DFT results

[HSE] Cs2MgBr3Cl (Immm): volume = 35.9 Å³ per atom
[MACE-MPA-0 (machine-learned potential)] Mg3Pt4Zn (Fmmm): volume = 15.5 Å³ per atom
[r²SCAN+SOC] RhSn2 (No. 140): volume = 19.7 Å³ per atom [experiment: volume 19.25 Å³/atom (diffraction)]
[HSE] HfPtGe (No. 62): volume = 16.8 Å³ per atom
[PET-MAD-S 1.6 (machine-learned potential)] RbTl2F7 (No. 65): volume = 16.9 Å³ per atom
[GGA-PBEsol] Cs2Tl3I5 (No. 12): volume = 47.3 Å³ per atom
[r²SCAN] In5GaSb6 (No. 5): volume = 34.1 Å³ per atom
[N12] BaSrMgS2I2 (I4mm): volume = 30.0 Å³ per atom
[r²SCAN] Ti2Ta2Co3RuAl8 (Fmm2): volume = 14.7 Å³ per atom
[r²SCAN] Y5GeTe4 (I4/m): volume = 28.7 Å³ per atom
[LAK] ordered KI0.5Cl0.5 (No. 123): volume = 38.0 Å³ per atom
[r²SCAN] La5ZnPb3 (No. 193): volume = 32.4 Å³ per atom
[r²SCAN] Ag2In4BiSbTe4 (No. 21): volume = 35.1 Å³ per atom
[PET-OMat-S (machine-learned potential)] Hf4Ni3Au (No. 6): volume = 17.2 Å³ per atom
[PET-OMAD-S (machine-learned potential)] ordered In0.8Ga0.2Te0.8Se0.2 (No. 44): volume = 27.3 Å³ per atom
[r²SCAN] AgCuNiSn (No. 166): volume = 14.9 Å³ per atom